With LDA, we obtain for orthorhombic ordered AgBr0.75Cl0.25 (space group Amm2, No. 38) (remark: doubtful: it includes the strain energy of another functional's geometry) an energy of mixing ΔE_mix (reference states: AgCl and AgBr, both in space group P42/mnm) of 1.757 meV atom⁻¹. Calculations on cubic Be1 Mg3 Te4 (space group P-43m, No. 215) with r²SCAN0 yield a calculated energy gap of 4.19 eV. Calculations on chalcopyrite MgSiP2 (space group I-42d) with r²SCAN+D3(BJ)-ATM yield a mean atomic volume of 20.6 Å3/atom. Measurements on it find a volume of 20.65 Å³/atom (diffraction). Calculations on rhombohedral Au2 Br6 Ge1 Sn1 (space group R-3, No. 148) with r2SCAN yield a lowest optical phonon frequency at Γ (imaginary shown as negative) of -45.65 cm⁻¹ and a long-wavelength index of refraction (isotropic average) of 2.551. Calculations on rhombohedral Ba2 La1 O6 Ta1 (space group R-3, No. 148) (uniaxial strain ε = +2.4% along [1-100]) with r2SCAN yield a mean atomic volume of 16.3 Å3/atom. With r2SCAN, we obtain for monoclinic Cl4 Hg1 Pb1 Tl2 (space group C2/m, No. 12) ((100) in-plane biaxial strain of -1%) a mean atomic volume of 31.0 Å3/atom. With HSE06, we obtain for cubic Co1 Pt1 Si1 (space group F-43m, No. 216) a formation energy per atom of -0.45 eV per atom. With PBEsol, we obtain for rhombohedral Ge4 Mn1 S2 Se3 (space group R3m, No. 160) (remark: not the ground state) a maximum atom-resolved spin moment of 4.226 Bohr magnetons. Calculations on cubic Mn7 Pd1 (space group Fm-3m, No. 225) with HSE06 yield a total magnetic moment per atom of 3.78 μ_B/atom. With TM, we obtain for rhombohedral Cu5 Ru1 (space group R32, No. 155) a near-Fermi-level density of states (DOS, window half-width ≈ 0.2 eV) of 0.819 states/eV per atom. With PBEsol, we obtain for monoclinic B2 Fe1 O4 (space group C2/c, No. 15) (remark: not the ground state) a total magnetic moment per atom of 0.57 μ_B/atom. With rev-vdW-DF2, we obtain for orthorhombic Al3 As1 Ga1 Sb3 (space group Amm2, No. 38) (under 1 GPa) a mean atomic volume of 28.0 Å3/atom. With r²SCAN+D3(BJ)-ATM, we obtain for baddeleyite-type NbNO (space group P21/c) (remark: doubtful: it includes the strain energy of another functional's geometry) a formation energy per atom of -2.02 eV per atom. Calculations on orthorhombic Cd2 Zr1 (space group Fddd, No. 70) (using the ZrSn2 cell parameters) with r2SCAN yield a near-Fermi-level density of states (DOS, window half-width ≈ 0.2 eV) of 1.097 states/eV per atom, a polarization-averaged intraband plasma energy of 3.335 eV and a bulk resistivity × MFP, directional mean of 15.74 10⁻¹⁶ Ω m². Calculations on cubic Au3 Nb1 Te4 (space group P-43m, No. 215) ((110) in-plane biaxial strain of -1%) with PBEsol (remark: doubtful) yield an average high-frequency dielectric constant of 11.55 and a long-wavelength index of refraction (isotropic average) of 3.398. Calculations on rhombohedral Al1 As1 In1 P1 (space group R3m, No. 160) with PET-OMat-S (machine-learned potential) yield a mean atomic volume of 24.9 Å3/atom. Calculations on hexagonal Sc1 Zr5 (space group P-62m, No. 189) with PET-OMAD-S (machine-learned potential) yield a formation energy per atom of -0.02 eV per atom. Calculations on hexagonal Au1 Ga1 (space group P63/mmc, No. 194) with PBEsol yield a lowest optical phonon frequency at Γ (imaginary shown as negative) of 53.14 cm⁻¹. With r2SCAN, we obtain for rhombohedral F6 Ni1 Zr1 (space group R-3, No. 148) a formation energy per atom of -3.35 eV per atom. Calculations on tetragonal Al5 Pt1 Ti1 (space group P4/mmm, No. 123) with HSE06 yield a near-Fermi-level density of states (DOS, window half-width ≈ 0.2 eV) of 0.334 states/eV per atom. Calculations on SnMoTe4 (space group Cm) with optPBE-vdW yield a near-Fermi-level density of states (DOS, window half-width ≈ 0.2 eV) of 0.622 states/eV per atom. Calculations on cubic O8 Sn1 Zn6 (space group Fm-3m, No. 225) with r2SCAN yield a mean atomic volume of 10.6 Å3/atom. With PBEsol, we obtain for cubic Br6 Pd1 Tl2 (space group Fm-3m, No. 225) a Poisson's ratio (Hill) of 0.327, a polycrystalline longitudinal sound velocity of 2.242 km s⁻¹, an aggregate shear-wave velocity VS of 1.137 km s⁻¹ and a Debye temperature from elastic wave velocities of 124.1 K. Calculations on cubic Rh1 W3 (space group Fm-3m, No. 225) with PBEsol yield a bulk elastic modulus of 306 GPa. Calculations on AlRh (space group Cmmm) with LDA yield a mean atomic volume of 12.9 Å3/atom. With mTASK, we obtain for ZnMoN2 (space group P63/mmc) a CBM effective mass of 0.51 m0. With LDA, we obtain for trigonal Ag1 Au1 Cl6 (space group P312, No. 149) a VRH shear modulus G of 12.59 GPa, a modulus of elasticity (Hill average) of 34.67 GPa, an elastic stiffness c11 of 61.51 GPa, an elastic stiffness c12 of 38.50 GPa, an elastic stiffness c13 of 38.76 GPa and an elastic stiffness c33 of 69.47 GPa. With PET-OMAD-S (machine-learned potential), we obtain for hexagonal Ca3N2 (tricalcium dinitride) (space group P63/mmc, No. 194) a mean atomic volume of 18.6 Å3/atom. Calculations on VGa (space group Cmcm) with PET-OMat-S (machine-learned potential) yield a formation energy per atom of -0.12 eV per atom. With DD-RSH-CAM, we obtain for cubic In1 Li1 Pd1 Ti1 (space group F-43m, No. 216) a calculated minimum direct band gap of 1.189 eV. With HSE06, we obtain for tetragonal Fe1 In3 (space group P42/mnm, No. 136) a calculated minimum direct band gap of 0.871 eV. With HSE06, we obtain for In4GeSb2S (space group I-42m) (remark: doubtful: the gap is so narrow that the bands may be inverted) a reciprocal of the direction-averaged inverse hole effective mass of 0.069 m0.